First-principles data

Q: What does PBEsol give for an isolated sheet of CdMnCl4 (remark: doubtful)?
A: The hole mass (harmonic mean over directions) is 1.364 m_e.

Q: What does r²SCAN give for the (010) surface of SnSi2Ge3 (Imm2, no. 44) (12.1 Å film, hydrogen-capped)?
A: The ionization potential is 4.27 eV.

Task: estimate the LDA result for Na3InCo2O6 (C2/m, no. 12).
Answer: energy of mixing from NaCoO2 and NaInO2 in the R-3m structure 67.16 meV/atom

Task: estimate the rev-vdW-DF2 result for an isolated sheet of Ge2Si (I4/mmm, no. 139) (3 layers) (remark: doubtful).
Answer: density of states within about 0.2 eV of the Fermi level 0.393 states/eV per atom

Q: What does PET-MAD-S 1.6 (machine-learned potential) give for ordered Cd0.8Hg0.2S0.2Te0.8 (Imm2, no. 44)?
A: The bulk modulus is 40 GPa.

Task: estimate the PBE+D3(BJ) result for ordered In0.5Al0.5Se (Cm, no. 8).
Answer: lattice constant a 11.37 Å, lattice constant b 3.941 Å and lattice constant c 13.63 Å

When TiS2 (P-3m1) is measured, the volume is 18.96 Å³/atom (diffraction).
Task: estimate the PBE+D3(BJ) result for titanium(IV) sulfide (TiS2) (P-3m1, no. 164).
Answer: volume 17.9 Å³ per atom

In experiments on Mg0.5Zn0.5O (alloy, P63mc), the band gap is 4.5 eV (film).
Q: What does HSE06@PBE give for the (11-20) surface of ordered Mg0.5Zn0.5O (P3m1, no. 156) (4.9 Å film)?
A: The computed smallest direct gap is 3.983 eV.